## MgTiO₄B (#14)
HSE06 results
calculated least direct gap: 2.94 eV

## CuLaCsCl₆ (#5)
HSE06 results
calculated least direct gap: 3.10 eV

## CsLaMo2O8 (P-3m1)
HSE06 results
calculated least direct gap: 5.69 eV
calculated band gap with spin-orbit coupling: 5.62 eV

## defect chalcopyrite In₂HgTe₄
HSE06 results
calculated least direct gap: 1.30 eV
calculated band gap with spin-orbit coupling: 0.99 eV
calculated least direct gap with spin-orbit coupling: 0.99 eV
measured: band gap = 0.86 eV, band gap = 0.86 eV (defect chalcopyrite (uncertain), 298 K)

## ThTl₂F₆ (#189)
HSE06 results
calculated least direct gap: 4.77 eV
calculated band gap with spin-orbit coupling: 4.61 eV
calculated least direct gap with spin-orbit coupling: 4.61 eV

## SnLiRbCl₄ (#11)
r²SCAN+rVV10 results
calculated least direct gap: 3.80 eV
calculated band gap with spin-orbit coupling: 3.73 eV

## SmPoCl (#129)
HSE06 results
remark: 4f levels left out
calculated least direct gap: 0.77 eV

## zinc-blende boron nitride
GW (G0W0 from r²SCAN) results
calculated least direct gap: 11.57 eV
quasiparticle weight at valence top: 0.84
quasiparticle weight at conduction bottom: 0.86
measured: BN (hexagonal (layered), P63/mmc): smallest direct gap = 6.42 eV (film, 300 K, photocurrent excitation spectroscopy)

## Ca₂Fe₃SbP₆O₂₄ (#146)
HSE06 results
calculated least direct gap: 3.94 eV
calculated band gap with spin-orbit coupling: 3.91 eV

## AcTlI₄ (#12)
HSE06 results
calculated least direct gap: 3.25 eV
calculated band gap with spin-orbit coupling: 2.95 eV
calculated least direct gap with spin-orbit coupling: 3.10 eV

## Sn₂Zn₂K₃Cs (#6)
HSE06 results
calculated least direct gap: 0.83 eV
calculated band gap with spin-orbit coupling: 0.68 eV
calculated least direct gap with spin-orbit coupling: 0.84 eV

## ScNi₂AsO₆ (#146)
HSE06 results
calculated least direct gap: 4.89 eV

## Bi₂O₆S (#15)
HSE06 results
calculated least direct gap: 4.34 eV
calculated band gap with spin-orbit coupling: 3.40 eV
calculated least direct gap with spin-orbit coupling: 3.90 eV

## NpCu₂Br₆ (#14)
HSE06 results
calculated least direct gap: 2.32 eV

## Ga₄CdP₄S (#160)
GW (G0W0 from r²SCAN) results
calculated least direct gap: 2.41 eV
quasiparticle weight at valence top: 0.77
quasiparticle weight at conduction bottom: 0.79
calculated band gap with spin-orbit coupling: 2.38 eV
calculated least direct gap with spin-orbit coupling: 2.38 eV

## Rb₂PbSe₂O₈ (#166)
HSE06 results
calculated least direct gap: 5.68 eV
calculated band gap with spin-orbit coupling: 4.85 eV
calculated least direct gap with spin-orbit coupling: 5.23 eV

## ZnCrO₅P (#15)
HSE06 results
calculated least direct gap: 4.31 eV

## C₅H₇NO₅S (#14)
HSE06 results
calculated least direct gap: 6.21 eV
calculated band gap with spin-orbit coupling: 6.10 eV

## ZrCu₂Se₂S (#12)
HSE06 results
calculated least direct gap: 1.44 eV
calculated band gap with spin-orbit coupling: 1.08 eV

## CaSrBaBr₆ (#163)
HSE06 results
calculated least direct gap: 5.82 eV
calculated band gap with spin-orbit coupling: 5.74 eV

## NiNb2O6 (P-1)
HSE06 results
calculated least direct gap: 4.20 eV
measured: NiNb2O6 (columbite-type orthorhombic, Pbcn): band gap = 2.2 eV

## MnCoKS₃ (#11)
HSE06 results
calculated least direct gap: 1.41 eV

## UGaCsS₄ (#11)
HSE06 results
calculated least direct gap: 2.33 eV

## tetratitanium heptoxide (#12)
HSE06 results
calculated least direct gap: 2.34 eV

## V₂Mn₂CsO₇Cl (#28)
HSE06 results
calculated least direct gap: 3.19 eV

## SrCuInSe3 (P21/m)
HSE06 results
calculated least direct gap: 1.16 eV
calculated band gap with spin-orbit coupling: 1.16 eV

## C₄H₄CuN₃O₃ (#62)
HSE06 results
calculated least direct gap: 2.21 eV
calculated band gap with spin-orbit coupling: 2.17 eV

## BiLaBaO₄ (#74)
r2SCAN results
calculated least direct gap: 2.74 eV
calculated band gap with spin-orbit coupling: 2.09 eV

## GaSc₃O₆ (#148)
HSE06 results
calculated least direct gap: 6.37 eV
calculated band gap with spin-orbit coupling: 6.26 eV

## CuAgNaF₅ (#15)
HSE06 results
calculated least direct gap: 1.04 eV

## Mn₆CaAs₄ (#187)
HSE06 results
calculated least direct gap: 0.56 eV

## 36H-silicon carbide
HSE06 results
calculated least direct gap: 3.93 eV
calculated band gap with spin-orbit coupling: 2.71 eV
measured: SiC (6H, P63mc): band gap = 3.0 eV (298 K); SiC (cubic, F-43m): smallest direct gap = 6.0 eV (300 K)